DFT results

Calculations on lanthanum scandate in Pmm2, no. 25 (constrained to the GdScO3 lattice) with GGA-PBE yield a computed E_gap of 1.8 eV. As measured, unstrained LaScO3 (Pnma) has a band gap of 6.0 eV (onset of optical conductivity). Calculations on hexagonal close-packed tantalum with r²SCAN yield a density ρ of 16.20 g/cm^3, a mean nearest-neighbour (NN) spacing of 2.892 Å, a lattice constant a of 2.892 Å, a unit cell dimension c of 5.121 Å and a shortest Ta nearest-neighbor distance of 2.892 Å. As measured, Ta (Im-3m) has a density of 16600 kg/m³ (at STP). Calculations on NaLaHfZrO6 in F-43m, no. 216 with r²SCAN yield a V/N of 14 A^3/atom. Calculations on Cs2CaV4O12 in P4/mmm, no. 123 with GGA-PBEsol yield a hole conductivity effective mass (directional harmonic mean) of 2.642 m0. Calculations on In2S3 in R-3m with PBE+D3(BJ) yield a computed smallest valence-to-conduction band gap at the same k-point of 0.975 eV. In experiments on In2S3 (β, I41/amd), the smallest direct gap is 2.0 eV (300 K, optical). Calculations on InGa2P3 in Imm2, no. 44 ((001) in-plane biaxial strain of +2%, no out-of-plane cell relaxation) with GW (G₀W₀@PBE) yield a computed E_gap of 1.7 eV. Calculations on AlB3N3P in Cm, no. 8 ((001)-plane biaxial strain: +3%) with HSE06@PBE yield a computed E_gap of 2.1 eV. Calculations on A15 Mo3Pt in Pm-3n (-1% biaxial strain in the (111) plane) with GGA-PBE (remark: doubtful: the average over energy may be far from the value at the Fermi level itself, and can even change the other way) yield a density of states within about 0.2 eV of the Fermi energy of 1.043 states/eV per atom.